With PBEsol, we obtain for MoIr3 [Pm-3m, cubic] a V/N of 14 Å³ per atom. Experiment gives MoIr3 (P63/mmc) a volume of 14.29 Å³/atom (diffraction).

With PBEsol, we obtain for RuCo2NiSi8 [C2/m] (+1% biaxial strain in the (100) plane) an electronic density of states near the Fermi level (within about 0.4 eV) of 0.369 states/eV per atom, an energy difference ΔE with respect to the unstrained lattice of 2.247 meV/atom and a half-trace of the in-plane stress tensor (compression negative) of 2.869 GPa.

With PET-OMat-S (machine-learned potential), we obtain for ScTaB2 [Pmn2_1, orthorhombic] (-0.75% biaxial strain in the (010) plane) a V/N of 12 Å³ per atom.

Calculations on ordered Ba0.5Ca0.5ZrO3 [Pmm2, orthorhombic] with LDA yield a calculated minimum direct band gap of 3.474 eV.

Calculations on ordered In0.5Al0.5Sb [P-4m2, tetragonal] (+1.5% biaxial strain in the (001) plane) with PBEsol yield an a-axis length of 4.549 angstrom, a c-axis lattice parameter of 6.219 angstrom, a density of 4.973 g/cc, an average nearest-neighbor distance of 2.727 angstrom, a shortest Al nearest-neighbour distance of 2.697 angstrom and a largest Al–ligand distance in the first coordination shell of 2.697 angstrom.

With PET-MAD-S 1.6+D3(BJ) (machine-learned potential), we obtain for ZnTe [P6_3mc, hexagonal] (-2% biaxial strain in the (0001) plane) a V/N of 27 Å³ per atom. Experimentally, unstrained ZnTe (F-43m) has a volume of 28.22 Å³/atom (diffraction).

With PBEsol, we obtain for NbTiO4 [P4/mmm, tetragonal] (+0.8% uniaxial strain along [001]) an a-axis length of 3.440 angstrom, a c-axis lattice parameter of 4.909 angstrom, a density of 5.853 g/cc, an average nearest-neighbor distance of 2.112 angstrom, a shortest Nb nearest-neighbour distance of 2.115 angstrom and a largest Nb–ligand distance in the first coordination shell of 2.115 angstrom.

Calculations on ordered Si0.875Ge0.125 [P-43m, cubic] with PBE yield a harmonic average of the effective mass of holes over crystal directions of 0.203 m_e.

Calculations on TmLa [P-6m2, hexagonal] with PBE yield a magnetic moment per atom of 0.6 μ_B/atom.

Calculations on Au2InSn2Sb [P-4m2, tetragonal] with PBEsol yield a V/N of 25 Å³ per atom.

Calculations on wurtzite LiF with LDA yield a total energy with respect to the NaCl-type structure of 56.09 meV/atom.

Calculations on Ag5CuSn6 [P-3m1, trigonal] (-0.5% biaxial strain in the (0001) plane) with LDA yield an electronic density of states near the Fermi level (within about 0.4 eV) of 0.335 states/eV per atom and a half-trace of the in-plane stress tensor (compression negative) of -0.811 GPa.

Calculations on CuGaO2 [Pna2_1, orthorhombic] with HSE06 yield a calculated minimum direct band gap of 1.306 eV. Experiment gives it an optical gap of 1.47 eV (at an unstated temperature, by diffuse reflectance, on a powder).

Calculations on Ti2CO [R-3m, rhombohedral] with PBE yield an electronic density of states near the Fermi level (within about 0.2 eV) of 0.416 states/eV per atom.

Calculations on Zn3S2Se [P3m1, trigonal] (-2.4% biaxial strain in the (11-20) plane) with PET-MAD-S 1.6 (machine-learned potential) yield a V/N of 20 Å³ per atom.

Calculations on Mg2TiGeO6 [R3, rhombohedral] (-0.5% uniaxial strain along [0001]) with MACE-MPA-0+D3(BJ) (machine-learned potential) yield a V/N of 10 Å³ per atom.

With AM05, we obtain for BaSr2Hf3O9 [P-3m1, trigonal] a harmonic average of the effective mass of holes over crystal directions of 1.217 m_e.

With PBEsol, we obtain for InGaAlN3 [Imm2] (remark: doubtful) an electron effective mass m* of 0.26 m_e.

Calculations on Na2VAlO4 [C2/m] (spins alternating (001) planes) with r²SCAN yield a magnetic moment per atom of 0.0 μ_B/atom.

Calculations on CrSb [P6_3/mmc, hexagonal] (on the lattice of CrAs) with LDA (remark: doubtful) yield a Fermi velocity averaged over the Fermi surface of 3.025 10⁵ m/s.

Calculations on rock-salt SrSe with PBEsol yield a ν_VRH of 0.238, a polycrystalline longitudinal elastic wave velocity vl of 4.286 km s⁻¹, a S-wave velocity of the polycrystalline material of 2.512 km s⁻¹ and a Debye temperature from elastic constants of 267.9 K.

With optB88-vdW, we obtain for ordered MoS1.5Te0.5 [P3m1, trigonal] (remark: doubtful: it includes the strain energy of another functional's geometry) a heat of formation of -0.8 eV/atom.

Calculations on B3PAs2 [Imm2, orthorhombic] (+1.6% biaxial strain in the (100) plane) with HSE06@PBE yield a calculated band-gap energy of 1.7 eV.

With HSE06@PBE, we obtain for a sheet of Mo2SeS3 (+0.8% biaxial strain in its plane) an EA of 3.9 eV.

With PBEsol, we obtain for ordered InP0.5As0.5 [I-42d, tetragonal] (+0.5% uniaxial strain along [001]) (remark: doubtful: so small a gap may close between the k-points) a calculated band-gap energy of 0.1 eV.

Calculations on In2O3 [Pbca, orthorhombic] (+1.5% biaxial strain in the (001) plane) with PBE yield an electron effective mass m* of 0.13 m_e. Experimentally, unstrained In2O3 (Ia-3) has an electron mass of 0.3 m_e (density-of-states).

With PBEsol, we obtain for TiTaAl6 [P4/mmm, tetragonal] an a-axis length of 3.818 angstrom, a c-axis lattice parameter of 8.550 angstrom, a density of 5.207 g/cc and an average nearest-neighbor distance of 2.699 angstrom.

With PBE, we obtain for LaFe3Si2 [P6/mmm, hexagonal] (remark: not the ground state) a magnetic moment per atom of 0.6 μ_B/atom.

Calculations on BaPt5 [P6/mmm, hexagonal] (+1.5% biaxial strain in the (0001) plane) with r²SCAN yield a calculated band-gap energy of 0.0 eV.

Calculations on RbNaBeF4 [P6_3, hexagonal] (on the lattice of KNaBeF4) with MS2 yield a calculated band-gap energy of 6.9 eV.

With PBE, we obtain for WReTe4 [P-6m2] (on the lattice of TiReTe4) an electronic density of states near the Fermi level (within about 0.2 eV) of 0.450 states/eV per atom.

With PBEsol, we obtain for Al3P2As [C222] (+0.8% biaxial strain in the (001) plane) a calculated band-gap energy of 1.2 eV.